With HSE06, we obtain for VPt2Al4 (space group R-3m) (+3% uniaxial strain along [1-100]) (remark: not the ground state; doubtful: the result may have an error that comes from the set-up or the analysis) a largest local spin magnetic moment μ_spin of 2.481 μB.
With PBEsol, we obtain for TiMnO3 (space group R3c) (at 7.5 GPa) a largest local spin magnetic moment μ_spin of 3.976 μB. When TiMnO3 (R3c) at ambient pressure is measured, the ordered moment is 3.9 μB (for Mn, at 2 K, by neutron diffraction).
Calculations on monoclinic CrTi2Te4 (space group C2/m) (120° spiral spin structure) with LDA yield a largest local spin magnetic moment μ_spin of 2.550 μB and an energy relative to the ferromagnetically initialized state of 33.85 meV per Cr atom.
With LDA, we obtain for BaFeTeO6 (space group P312) a largest local spin magnetic moment μ_spin of 1.677 μB.
With PBEsol, we obtain for orthorhombic Co2PtNi (space group Amm2) ((100) biaxial strain, ε = -3%) a largest local spin magnetic moment μ_spin of 1.816 μB.
Calculations on monoclinic InMnI3 (space group C2/m) with rev-vdW-DF2 yield a largest local spin magnetic moment μ_spin of 4.248 μB.
Calculations on rhombohedral SmOF with r2SCAN yield a largest local spin magnetic moment μ_spin of 4.836 μB.
With HSE06, we obtain for monoclinic KLiMnO2 (space group C2/m) (AFM, alternating (010) planes) a largest local spin magnetic moment μ_spin of 4.175 μB and an energy difference ΔE with respect to the ferromagnetically initialised state of -0.80 meV per Mn atom.
With SCAN, we obtain for LiGaMn2O6 (space group R3) (spins alternating (0001) planes) a largest local spin magnetic moment μ_spin of 2.649 μB.
Calculations on orthorhombic LaCoO3 (space group Imma) with HSE06 yield a largest local spin magnetic moment μ_spin of 0.045 μB.
With HSE06, we obtain for tetragonal Fe6NiPtN2 (space group P4/mmm) (P4/mmm ordering, 33% unlike pairs) a largest local spin magnetic moment μ_spin of 3.074 μB.
Calculations on orthorhombic Ti3VO8 (space group Immm) with HSE06 yield a largest local spin magnetic moment μ_spin of 0.983 μB.
With PBE+U, we obtain for tetragonal MgV2F12 (space group I-42d) a largest local spin magnetic moment μ_spin of 0.000 μB.
Calculations on tetragonal Cs2MnF5 (space group P4/mmm) ((001) biaxial strain, ε = +1.5%) with LDA (remark: not the ground state) yield a largest local spin magnetic moment μ_spin of 3.547 μB, a MAE per atom (> 0 for easy axis) of 0.173 meV per atom, a magnetocrystalline anisotropy energy per unit volume (positive values favor an easy axis) of 1.393 MJ/m³, a M_orb for the most magnetic atomic species of -0.024 μB, a strain energy of 0.843 meV per atom and a ⟨σ_∥⟩ (tension positive) of 0.569 GPa.
Calculations on orthorhombic U3O8 (space group Cmmm) ((010) biaxial strain, ε = +2.25%) with MS1 yield a largest local spin magnetic moment μ_spin of 0.988 μB, a strain energy of 13.31 meV per atom and a ⟨σ_∥⟩ (tension positive) of 6.890 GPa.
With SCAN, we obtain for rhombohedral CaMnCl6 (space group R-3) a largest local spin magnetic moment μ_spin of 2.845 μB.
Calculations on CoAu7Si2 (space group I4/mmm) with LAK yield a largest local spin magnetic moment μ_spin of 2.070 μB.
With PBEsol, we obtain for tetragonal Mn2Mo3Pt2Ni3 (space group P4/mmm) ((110) biaxial strain, ε = +1%) (remark: doubtful: a reported test of magnetic order or of stability may not show what is said of it) a largest local spin magnetic moment μ_spin of 3.347 μB.
With HSEsol, we obtain for GdNiO2 (space group P4/mmm) (at 4 GPa) a largest local spin magnetic moment μ_spin of 6.974 μB.
With LDA, we obtain for triclinic C10H2CuF12O4 (space group P-1) a largest local spin magnetic moment μ_spin of 0.532 μB.
Calculations on trigonal Cs2NaMnH6 (space group P-3m1) ((0001) biaxial strain, ε = -1.5%) with B1WC yield a largest local spin magnetic moment μ_spin of 2.110 μB.
Calculations on cubic CaMn7O12 with HSE06 (remark: not the ground state) yield a largest local spin magnetic moment μ_spin of 3.881 μB.
With optB88-vdW+U, we obtain for Mn3WO6 (space group R-3) (remark: not the ground state) a largest local spin magnetic moment μ_spin of 4.598 μB and a median optical transition energy of 5.585 eV. As measured, Mn3WO6 (Ni3TeO6-type, R3) has an ordered moment of 4.2 μB (for Mn, 5 K, neutron powder diffraction).
Calculations on tetragonal GdSH (space group P4/nmm) with LDA yield a largest local spin magnetic moment μ_spin of 6.898 μB.